{"compound": "VTiGe2", "space_group": "Immm, no. 71", "method": "PET-OMat-S (machine-learned potential)", "Hill shear modulus [GPa]": 40.22, "Young's modulus (Voigt–Reuss–Hill average) [GPa]": 109.2, "highest Γ-point phonon frequency of the simulation cell [cm⁻¹]": 323.2}
{"compound": "wolframite-type ScNbO4", "space_group": "P2/c", "system": "-1% biaxial strain in the (001) plane", "method": "PET-OMAD-S (machine-learned potential)", "E_strain [meV per atom]": 2.120, "⟨σ_∥⟩ (tension positive) [GPa]": -3.003}
{"compound": "NbW3S8", "space_group": "Imm2, no. 44", "method": "DFT (PBEsol)", "remark": "doubtful: it includes the strain energy of another functional's geometry", "formation energy [eV per atom]": -0.96}
{"compound": "PdNi3Si4", "space_group": "Pm, no. 6", "system": "+1.5% (001) biaxial strain", "method": "DFT (PBEsol)", "density of states within about 0.2 eV of the Fermi energy [states/eV per atom]": 0.256, "E_strain [meV per atom]": 5.005, "⟨σ_∥⟩ (tension positive) [GPa]": 4.191}
{"compound": "AlB5N3P3", "space_group": "Cm", "system": "-2.4% biaxial strain in the (001) plane", "method": "PBE+D3(BJ)", "volume per atom [Å³/atom]": 11.4}
{"compound": "Si8C7Ge", "space_group": "Pm, no. 6", "method": "PBE+D3", "density of states within about 0.4 eV of the Fermi energy [states/eV per atom]": 0.081}
{"compound": "LaTaO4", "space_group": "P2/c, no. 13", "system": "+0.5% strain applied along the [001] axis", "method": "DFT (r2SCAN)", "volume per atom [Å³/atom]": 13.8, "experiment": "unstrained LaTaO4 (Cmc21): volume 13.61 Å³/atom (diffraction)"}
{"compound": "K2SeBr6", "space_group": "Fm-3m, no. 225", "method": "HSE06@PBE", "calculated bandgap energy [eV]": 2.40}
{"compound": "Si3Ge2C3", "space_group": "Cmm2, no. 35", "system": "-0.75% (001) biaxial strain", "method": "DFT (PBEsol)", "calculated bandgap energy [eV]": 0.00}
{"compound": "Ca2MnVO6", "space_group": "P4/mmm", "method": "DFT (PBEsol)", "magnetization M [Bohr magnetons per atom]": 0.27}
{"compound": "TiW", "space_group": "Cmmm", "system": "+3% uniaxial strain along [010]", "method": "DFT (r2SCAN)", "lowest q = 0 optical phonon frequency ν_opt (minus sign if imaginary) [cm⁻¹]": 146.1}
{"compound": "Sr3ZrHfTiO9", "space_group": "Amm2, no. 38", "system": "-0.75% (100) biaxial strain", "method": "DFT (r2SCAN)", "volume per atom [Å³/atom]": 13.3}
{"compound": "In2GaAlO6", "space_group": "Cm, no. 8", "system": "-3.6% biaxial strain in (100), no Poisson relaxation", "method": "DFT (r2SCAN)", "remark": "doubtful", "hole effective mass (harmonic mean over directions) [m_e]": 1.576}
{"compound": "CaPd2Ge2", "space_group": "I4/mmm", "system": "+1.5% biaxial strain in the (001) plane", "method": "DFT (r2SCAN)", "strain perpendicular to the (001) plane [%]": -1.804}
{"compound": "VO2", "space_group": "P4_2/mnm, no. 136", "system": "cell parameters taken from SnO2", "method": "DFT (LDA)", "magnetization M [Bohr magnetons per atom]": 0.33}
{"compound": "Ag3AuCu2Sn2", "space_group": "Amm2", "system": "at 20 GPa", "method": "MACE-MPA-0 (machine-learned potential)", "volume per atom [Å³/atom]": 15.4}
{"compound": "Ga4Ge", "space_group": "R-3m, no. 166", "method": "DFT (r2SCAN)", "remark": "doubtful: the gap is so narrow that the bands may be inverted", "electron band mass [m_e]": 0.19}
{"compound": "Ru4Ge3Si", "space_group": "R3", "system": "+2% biaxial strain in the (0001) plane", "method": "DFT (PBEsol)", "volume per atom [Å³/atom]": 14.2}
{"compound": "BaGe2O5", "space_group": "P-1, no. 2", "method": "rigid-ion Morse (force field)", "Hill shear modulus [GPa]": 62.00, "Young's modulus (Voigt–Reuss–Hill average) [GPa]": 154.2, "ν_VRH": 0.243, "isotropic aggregate V_P [km s⁻¹]": 5.502, "polycrystalline transverse sound velocity [km s⁻¹]": 3.205, "Debye temperature (elastic) [K]": 456.5}
{"compound": "AlVC2", "space_group": "R3m, no. 160", "method": "DFT (r2SCAN)", "remark": "doubtful: it includes the strain energy of another functional's geometry", "formation energy [eV per atom]": -0.02}
{"compound": "Ba2ZrSnO6", "space_group": "P4/mmm", "method": "DFT (PBE)", "cell length a [angstrom]": 4.215, "c-axis lattice parameter [angstrom]": 8.359, "theoretical density [g/cm³]": 6.491, "mean nearest-neighbor separation [angstrom]": 2.265}
{"compound": "K2CoSi2O6", "space_group": "C2221", "method": "DFT (r2SCAN)", "largest on-site spin moment [μB]": 2.650}
{"compound": "In2GaSb3", "space_group": "P3m1, no. 156", "method": "PBE+D3", "volume per atom [Å³/atom]": 33.9}
{"compound": "KNaPt4Se3S3", "space_group": "Cm", "system": "-0.8% biaxial strain in the (001) plane", "method": "HSE06@PBE", "calculated lowest direct band-gap energy E_dir [eV]": 1.799}